First-principles data

Crystal; Symmetry; System; experiment; Functional; Remark; Result
C3SiTiW (11-20); P3m1; 9.5 Å film; -; DFT (PBEsol); -; calculated energy gap 0.0 eV
Hf2ZrIrAu2Al3; Amm2; -; -; HSE06 hybrid DFT; -; density of states within about 0.2 eV of the Fermi energy 0.379 states/eV per atom
TiSnSSe3; -; neutral Sn-on-Se antisite (site 4 of 6) in a sheet, 36-atom cell; -; r2SCAN meta-GGA; -; "separation of the outermost nuclei along the surface normal 3.892 Å; average outward relaxation of the first-neighbor shell around the defect 0.350 Å; displacement d_max of the most displaced host atom 0.402 Å"
HfSe4Ta; P-3m1; neutral vacant Ta site, 36-atom cell, from the pure elements; -; rev-vdW-DF2; -; energy of formation 3.1 eV
Mn2NbZr; Fm-3m; -; -; r2SCAN meta-GGA; -; unit-cell parameter a 6.229 Å
Ni2AuGa; Pmma; (100) surface, 8.9 Å film; -; HSE06 hybrid DFT; -; density of states within about 0.2 eV of the Fermi energy 0.385 states/eV per atom
La4Pd3PtP2As2O4; Fmm2; -; -; PBEsol+DMFT; -; "largest lasting magnetic moment of any d shell in the paramagnetic regime 0.024 μ_B; highest instantaneous on-site magnetic moment of the d electrons 0.793 μ_B; quasiparticle mass enhancement 1.015"
cubic CrN (001); -; 6.1 Å film; -; PBEsol+SOC; not the ground state; vacuum work function 4.1 eV
La2MgO6V; R-3; neutral Mg-on-La antisite, 30-atom cell; -; r2SCAN meta-GGA; -; "net spin magnetic moment per cell 2 μ_B; largest atomic spin magnetic moment 0.822 μ_B"
AgCrS4Ti; P2; -; -; PBEsol+DMFT; -; "largest lasting magnetic moment of any d shell in the paramagnetic regime 3.047 μ_B; highest instantaneous on-site magnetic moment of the d electrons 3.283 μ_B"
LaNRu2Si2; I4/mmm; -; -; PBEsol+DMFT; -; "largest lasting magnetic moment of any d shell in the paramagnetic regime 0.055 μ_B; highest instantaneous on-site magnetic moment of the d electrons 1.420 μ_B"
CdI2; P-3m1; sheet, 2 layers; bulk CdI2 (phase not stated): band gap 3.5 eV; HSE06+D3; -; calculated energy gap 3.4 eV
SbSe11Cl6; P1; middle pair; -; HSE06+D3(BJ); -; "calculated maximum gap around the Fermi energy 0.477 eV; calculated energy of the lowest unoccupied state relative to the highest occupied state 0.000 eV"
MgGeN2; I-42d; As substituting for N, 1 in 20; -; revTPSS; doubtful: it includes the strain energy of another functional's geometry; ΔE_sub 2.5 eV
CuInS2; Pnma; -; CuInS2 (I-42d): formation enthalpy -222 kJ/mol, or -0.574 eV per atom (give or take 0.034, from 902 to 1,110 K, by Knudsen-cell mass spectrometry); r2SCAN+D3(BJ); doubtful: it includes the strain energy of another functional's geometry; E_form -0.6 eV/atom
Pb3SSe2 (100); P21/m; 14.8 Å film; -; r2SCAN+rVV10; doubtful: it includes the strain energy of another functional's geometry; surface energy σ 0.6 J/m2
H6PtSr2 (110); Cmce; 10.3 Å film; -; optB88-vdW; doubtful: it includes the strain energy of another functional's geometry; surface energy σ 0.8 J/m2
Ag6Pd2Pt (100); C2/m; 12.7 Å film; -; HSE06 hybrid DFT; -; calculated energy gap 0.0 eV
YNbN2; Pnma; -; -; HSE06 hybrid DFT; -; density of states within about 0.4 eV of the Fermi energy 0.196 states/eV per atom
ordered Sn0.5Si3Ge2.5C; R3m; Pb substituting for Si (site 5 of 6), 1 in 18; -; mBEEF; doubtful: it includes the strain energy of another functional's geometry; ΔE_sub 1.5 eV
LaLi3Nb4O12; Im-3; Zr substituting for Nb, 1 in 8; -; PET-OMat-S (machine-learned potential); -; ΔE_sub -2.5 eV
β-Y2Si2O7; C2/m; W substituting for Si, 1 in 6; -; optB88-vdW; doubtful: it includes the strain energy of another functional's geometry; ΔE_sub 5.3 eV
BiCl6MgRb; P312; neutral Li interstitial defect, 27-atom cell, from the pure elements; -; r2SCAN meta-GGA; -; energy of formation -0.9 eV
Sn3PtS8; R-3m; sheet, 2 layers; -; HSE06+D3; -; conduction band minimum below the vacuum level 4.8 eV
Cs3RbSe12; P1; -; -; PET-OMat-S (machine-learned potential); -; E_form -0.5 eV/atom
Zn4Se3Te; Pmm2; neutral Se vacancy (site 1 of 2), 32-atom cell, from the pure elements; -; SCAN+rVV10; doubtful: it includes the strain energy of another functional's geometry; energy of formation 2.6 eV
AgCaGe2 (001); Pnma; 11.1 Å film; -; r2SCAN+SOC; -; vacuum work function 3.9 eV
ThPdPb; F-43m; neutral Th vacancy, 24-atom cell, from the pure elements; -; DFT (PBEsol); doubtful; energy of formation 4.5 eV
Al3AuGe2Y3 (10-10); P-62m; 12.1 Å film; -; HSE06 hybrid DFT; doubtful: it includes the strain energy of another functional's geometry; surface energy σ 1.0 J/m2
1T-HfS2; -; Bi substituting for S, 1 in 18; -; rVV10; -; calculated energy of the lowest unoccupied state relative to the highest occupied state 0.000 eV
Sc6ZrS8; Fm-3m; neutral Sc vacancy, 30-atom cell; -; DFT (PBEsol); -; density of states within about 0.4 eV of the Fermi energy 0.432 states/eV per atom
H2SSeY2 (11-20); P-3m1; 3.8 Å film; -; r2SCAN meta-GGA; -; conduction band minimum below the vacuum level 4.2 eV